Calculated properties

- CrAsBr (P-6m2), on the lattice of MoAsBr: RPBE calculated band gap 0.00 eV
- Ca3NCl3 (No. 221), at 2 GPa: HSE06@PBE calculated band gap 2.72 eV
- GeSi3C6 (No. 160), at 4 GPa: vdW-DF-cx calculated band gap 0.00 eV
- Zr2NbHfSi4 (No. 6): r2SCAN calculated band gap 0.00 eV
- CuCo2Ni (No. 156), constrained to the IrCo2Ni lattice: PBE calculated band gap 0.00 eV
- Cd2SeTe (No. 115), ε_biax = +2% in the (001) plane: optB88-vdW calculated band gap 0.24 eV
- CdZn3S4 (No. 156), ε_biax = +2% in the (0001) plane: PBEsol calculated band gap 1.52 eV; vs lab value: Cd0.25Zn0.75S (alloy, P63mc): band gap = 3.2 eV (film, optical absorption)
- CrGeTe3, nanosheet: PBEsol calculated band gap 0.19 eV